DFT results

Experiment gives BN (P63/mmc) a Young's modulus of 85.495 GPa (hexagonal, ceramic, 298 K, hot-pressed, parallel to pressing), a C11 of 819 GPa (hexagonal layered, Brillouin scattering) and a C12 of 150 GPa (hexagonal). Experiment gives BN (cubic, F-43m) a shear modulus of 405 GPa (polycrystal, 298 K, binderless sintered, grain size 2-12 um). Calculations on h-BN (P63/mmc) with rev-vdW-DF2 yield a shear modulus (Hill average) of 92.05 GPa, a Young's modulus (Hill average) of 225.4 GPa, an elastic constant C11 of 874.7 GPa, an elastic constant C12 of 195.1 GPa and an elastic constant C13 of -2.93 GPa.
Calculations on AlLiK4F8 (C2/m) with PET-MAD-S 1.6 (machine-learned potential) yield a shear modulus (Hill average) of 21.79 GPa, a Young's modulus (Hill average) of 55.48 GPa, a Poisson's ratio (Hill average) of 0.273, a longitudinal speed of sound in a polycrystal of 4.984 km/s, a transverse speed of sound in a polycrystal of 2.785 km/s and an elastic Debye temperature of 378.9 K.
Calculations on HgZnMgTe3 (C222) with PET-MAD-S 1.6 (machine-learned potential) yield a shear modulus (Hill average) of 16.05 GPa, a Young's modulus (Hill average) of 42.55 GPa, a highest zone-centre vibration of the computed cell of 274.6 cm⁻¹ and an energy relative to the Imm2 order of 0.571 meV/atom.
Calculations on ZrSSe (P3m1) with PBE+D3(BJ) yield a shear modulus (Hill average) of 27.43 GPa, a Young's modulus (Hill average) of 66.59 GPa, an elastic constant C11 of 124.7 GPa, an elastic constant C12 of 25.27 GPa and an elastic constant C13 of 9.85 GPa.
Calculations on CdPtLa2Ge2 (P-6m2) with PET-OMAD-S (machine-learned potential) yield a shear modulus (Hill average) of 36.37 GPa, a Young's modulus (Hill average) of 93.77 GPa, an elastic constant C11 of 160.5 GPa, an elastic constant C12 of 71.29 GPa, an elastic constant C13 of 51.23 GPa and an elastic constant C33 of 70.54 GPa.
With MACE-MPA-0 (machine-learned potential), we obtain for TiZr2HfN4 (P4mm) a shear modulus (Hill average) of 129.2 GPa, a Young's modulus (Hill average) of 333.1 GPa, an elastic constant C11 of 432.1 GPa, an elastic constant C12 of 209.7 GPa, an elastic constant C13 of 148.8 GPa and an elastic constant C33 of 489.2 GPa.
Calculations on Al2Cu2SSe3 (C2) with PET-OMat-S (machine-learned potential) yield a shear modulus (Hill average) of 30.24 GPa and a Young's modulus (Hill average) of 79.11 GPa.
With SevenNet-0 (machine-learned potential), we obtain for Pt8Al2Te (P4/mmm) a shear modulus (Hill average) of 22.59 GPa, a Young's modulus (Hill average) of 64.49 GPa, an elastic constant C11 of 208.2 GPa, an elastic constant C12 of 144.7 GPa, an elastic constant C13 of 119.8 GPa and an elastic constant C33 of 168.8 GPa.
Calculations on HfTa3C4 (C2/m) with PET-OMat-S (machine-learned potential) yield a shear modulus (Hill average) of 187.0 GPa, a Young's modulus (Hill average) of 462.0 GPa, a Poisson's ratio (Hill average) of 0.235, a longitudinal speed of sound in a polycrystal of 6.238 km/s, a transverse speed of sound in a polycrystal of 3.670 km/s and an elastic Debye temperature of 536.5 K.
With SevenNet-0 (machine-learned potential), we obtain for NaAgO (P4/mmm) a shear modulus (Hill average) of 26.50 GPa, a Young's modulus (Hill average) of 67.78 GPa, an elastic constant C11 of 64.23 GPa, an elastic constant C12 of 21.76 GPa, an elastic constant C13 of 27.82 GPa and an elastic constant C33 of 257.0 GPa.
With PBEsol, we obtain for K2TaVO6 (Fm-3m) a shear modulus (Hill average) of 112.5 GPa, a Young's modulus (Hill average) of 283.2 GPa, an elastic constant C11 of 348.4 GPa, an elastic constant C12 of 118.6 GPa and an elastic constant C44 of 111.0 GPa.
Calculations on ordered ZnS0.2Te0.8 (R3m) with Stillinger-Weber (force field) yield a shear modulus (Hill average) of 26.78 GPa, a Young's modulus (Hill average) of 71.18 GPa, an elastic constant C11 of 115.6 GPa, an elastic constant C12 of 57.08 GPa, an elastic constant C13 of 45.33 GPa and an elastic constant C33 of 101.3 GPa.
With PET-OMAD-S (machine-learned potential), we obtain for TaNb2P3 (Fdd2) a shear modulus (Hill average) of 98.54 GPa, a Young's modulus (Hill average) of 251.0 GPa and an energy relative to the Cc order of -0.451 meV/atom.
Calculations on Sn2CaBaO6 (P4/mmm) with PBE yield a shear modulus (Hill average) of 81.03 GPa, a Young's modulus (Hill average) of 203.8 GPa, an elastic constant C11 of 261.9 GPa, an elastic constant C12 of 83.93 GPa and an elastic constant C13 of 75.15 GPa.
With PBEsol, we obtain for Hf2PbBaO6 (Pmm2) a shear modulus (Hill average) of 85.13 GPa, a Young's modulus (Hill average) of 217.1 GPa, a Poisson's ratio (Hill average) of 0.275, a longitudinal speed of sound in a polycrystal of 5.418 km/s and a transverse speed of sound in a polycrystal of 3.017 km/s.
With r2SCAN+D3(BJ), we obtain for AlGaInAs3 (P3m1) a shear modulus (Hill average) of 38.02 GPa, a Young's modulus (Hill average) of 96.72 GPa, an elastic constant C11 of 125.4 GPa, an elastic constant C12 of 48.29 GPa and an elastic constant C13 of 34.12 GPa.